Calculated properties

According to DFT (r2SCAN), CdHg3S2Te2 in Cmm2 has a theoretical energy band gap of 0.00 eV. At the r²SCANh level, Pb2OS in P-4m2 shows a theoretical energy band gap of 1.01 eV. According to DFT (PBEsol), LiBa2ReO6 in Fm-3m (same cell size and shape as LiSr2ReO6) has a theoretical energy band gap of 1.98 eV. According to HSE06@PBE, Sr2AlBiO6 in Fm-3m (at 6 GPa) has a theoretical energy band gap of 2.33 eV. At the HSE06@PBE level, AgBiSeTe in R3m (+1.2% biaxial strain in the (11-20) plane) shows a theoretical energy band gap of 1.11 eV. At the DFT (r2SCAN) level, NaCdSb in Pnma (+2.4% equibiaxial strain in (100)) shows a theoretical energy band gap of 0.19 eV. According to PBE0, Al2NP in R3m (uniaxial strain ∥ [1-100]: +2%) (remark: doubtful: the step to a band edge, which was taken from another method's bands, may not hold here) has a theoretical energy band gap of 0.00 eV. At the DFT (PBEsol) level, InScO3 in P63/mmc (-0.5% biaxial strain in the (0001) plane) shows a theoretical energy band gap of 2.44 eV. According to HSE06@PBE, WS2 in P63/mmc (+2.4% equibiaxial strain in (0001)) has a theoretical energy band gap of 1.30 eV. As measured, unstrained WS2 (2H, P63/mmc) has a band gap of 1.35 eV (bulk). According to GW (G₀W₀@PBE), Sr2ZnN2 in I4/mmm has a theoretical energy band gap of 1.68 eV. According to hybrid DFT (HSE06), BaO in P4/nmm (same cell size and shape as PbO) has a theoretical energy band gap of 3.32 eV. In the lab, unstrained BaO (rocksalt, Fm-3m) shows a band gap of 4.0 eV. According to HSE06+D3(BJ)-ATM, SnO2 in P6222 has a theoretical energy band gap of 3.73 eV. In experiments on SnO2 (rutile, P42/mnm), the band gap is 3.8 eV (powder, UV-vis-NIR diffuse reflectance). According to PBE0, Pb3SnTi2O9 in Cm (+1% uniaxial strain along [010], other dimensions held) has a theoretical energy band gap of 4.31 eV. According to DFT (r2SCAN), Pb2HfTiO6 in P4/mmm has a theoretical energy band gap of 2.00 eV. According to HSE06@PBE, YInN2 in P-3m1 (at 2 GPa) has a theoretical energy band gap of 1.91 eV. At the DFT (LDA) level, BN in P-6m2 (uniaxial strain ∥ [11-20]: -1%) shows a theoretical energy band gap of 4.17 eV. In experiments on unstrained BN (P-6m2), the optical gap is 6.04 eV (deep-UV cryogenic micro-photoluminescence of the exciton).